DFT-LDA gives Ag2CdZn3Ga2S8 in P1, triclinic an effective mass of electrons of 0.14 m_0.

DFT-LDA gives GaI2 in Cm, monoclinic an effective mass of electrons of 1.09 m_0.

mBJ predicts that C12H10Cl2CdN2O4 in P-1, triclinic has an effective mass of electrons of 6.33 m_0.

r2SCAN meta-GGA gives Bi6O8Se in R-3, rhombohedral an effective mass of electrons of 0.50 m_0.

PBEsol+D3(BJ) predicts that C10H2F4O2Se in P-1, triclinic has an effective mass of electrons of 1.18 m_0.

GGA-PBEsol gives MgTa2O6 in P42/mnm (-1.5% uniaxial strain along [110]) an effective mass of electrons of 1.37 m_0.

r2SCAN+D4 predicts that NaHTe in P4/nmm, tetragonal has an effective mass of electrons of 1.03 m_0.

GGA-PBEsol predicts that La2Zr2O7 in Fd-3m, cubic (+1% equibiaxial strain in (001)) has an effective mass of electrons of 0.97 m_0.

PBEsol+SOC gives YCO in C2/m, monoclinic an effective mass of electrons of 0.78 m_0.

GGA-PBEsol gives monoclinic HfO2 (-1.5% equibiaxial strain in (001)) an effective mass of electrons of 1.21 m_0.

GLLB-SC gives PbGe2F6 in C2/m an effective mass of electrons of 0.91 m_0.

LAK predicts that YLuH2O2S2 in Pm, monoclinic has an effective mass of electrons of 1.32 m_0.

rev-vdW-DF2 predicts that Mo2O2ICl7 in P1 (+1.5% biaxial strain in the (100) plane, other dimensions held) has an effective mass of electrons of 1.38 m_0.

optB88-vdW gives YSc2GaN4 in Cm, monoclinic an effective mass of electrons of 0.33 m_0.

r2SCAN meta-GGA predicts that SnAsO4F in C2/m has an effective mass of electrons of 0.42 m_0.

r2SCAN+D3(BJ) gives CI3F3Sn in C2/m, monoclinic an effective mass of electrons of 1.18 m_0.

r2SCAN+D3(BJ) predicts that HfSn2S2Se4 in P3m1, trigonal has an effective mass of electrons of 0.44 m_0.

r2SCAN meta-GGA predicts that BaSr2Mg3O6 in C2, monoclinic (shear strain of +4.5% between the [100] and [010] directions) has an effective mass of electrons of 0.43 m_0.

r2SCAN meta-GGA gives InB2N3 in P63/m an effective mass of electrons of 0.31 m_0.

DFT-LDA predicts that CuAu-type InGaP2 ((001) in-plane biaxial strain of +2.4%, no out-of-plane cell relaxation) has an effective mass of electrons of 0.05 m_0. Experiment gives InGaP2 (alloy, F-43m) an electron mass of 0.092 m_e (film, optically detected cyclotron resonance).

rVV10 gives C7Br5N in Pc an effective mass of electrons of 1.30 m_0.

HSE06 hybrid DFT predicts that NaHg2GaS4 in I-42m, tetragonal (+1.5% equibiaxial strain in (001)) has an effective mass of electrons of 0.16 m_0.

BLYP gives Rb2Au2SeS5 in C2, monoclinic an effective mass of electrons of 0.65 m_0.

rVV10 gives C16H2Br2F10N4 in P-1, triclinic (pressure: 4 GPa) (remark: doubtful) an effective mass of electrons of 3.63 m_0.